hybrid DFT (HSE06) gives AgRbS₂Zn [C2/c] (keeping the RbNaZnS₂ lattice) a computed band gap Eg of 2.06 eV. Measurements on unstrained AgRbS2Zn (alloy, I4/mmm) find a band gap of 2.05 eV (UV-vis diffuse reflectance).
DFT-PBEsol predicts that Mo₄NbSi [Amm2] (+2% uniaxial strain parallel to [001]) has a volume of 15.2 Å³/atom.